When Ru2SiGe [Fm-3m] (1 + 1 superlattice) is calculated with rSCAN (remark: doubtful: it includes the strain energy of another functional's geometry), the energy of formation is -0.40 eV per atom.
When α-iron disilicide is calculated with LDA, the volume is 12.0 Å³ per atom. Experimentally, it has a volume of 12.88 Å³/atom (diffraction).
We ran r²SCAN+D3(BJ) on ZrSnS₂Te₂ [Cm] and found that its mean distance from Te to its 3 nearest neighbours is 2.936 Å.
We ran HSE06 on BaPbZn₂Sb₂F₂ [P2₁/m] ((2+2) SL) and found that its computed band gap is 0.57 eV.
We ran SevenNet-0 (machine-learned potential) on LiIr₂Si [Fm-3m] and found that its volume is 12.3 Å³ per atom.
When TaMoRu₂Si₂ [Pmm2] ((1+1) SL) is calculated with mBEEF, the energy of formation is -0.41 eV per atom.
When CsAuSe₂ [P4/mbm] is calculated with MS1 (remark: doubtful: it includes the strain energy of another functional's geometry), the energy of formation is -0.70 eV per atom.
We ran r2SCAN on FeNiAu₂ [P4mm] (remark: doubtful: it relaxed to a cell whose proportions differ from the given one's by over 8%) and found that its volume is 14.6 Å³ per atom.
When V₂Cr₂GaSnC₂ [P3m1] ((1+1) SL) is calculated with r2SCAN (remark: doubtful), the energy of formation is -0.24 eV per atom.
We ran PBEsol on cubic CaGeO3 perovskite [Pm-3m] and found that its energy of formation is -2.33 eV per atom. When CaGeO3 (triclinic, P-1) is measured, the formation enthalpy is -1285.3 kJ/mol (298 K).
We ran revTPSS on Ir₂SnGe [P-6m2] ((1+1) SL) and found that its reflectance at 589 nm is 63.33 %, its refractive index at 589 nm is 1.998, its extinction coefficient at 589 nm is 3.578, its refractive index at 193 nm is 1.784 and its extinction coefficient at 193 nm is 2.683.
When MoW [P4/mmm] ((3+3) SL) is calculated with TPSS, the density of states within about 0.4 eV of the Fermi level is 0.577 states/eV per atom.
When TiTaV2Ge2 [P4mm] is calculated with LDA (remark: doubtful: it includes the strain energy of another functional's geometry), the energy of formation is -0.52 eV per atom.
We ran r2SCAN on fluorite-type SnO2 [Fm-3m] and found that its energy of formation is -1.59 eV per atom. As measured, SnO2 (tetragonal, P42/mnm) has a formation enthalpy of -580.7 kJ/mol, or -2.006 eV/atom (298 K).
We ran PBEsol+DMFT on Co3Pt [P4/mmm] and found that its largest lasting moment of a d shell in the paramagnet is 0.992 μB, its largest instantaneous moment of a d shell is 1.698 μB and its mass enhancement of the quasiparticles is 2.609.
We ran SevenNet-0 (machine-learned potential) on Ni₃HgGa₂ [P4/mmm] and found that its energy of formation is -0.23 eV per atom.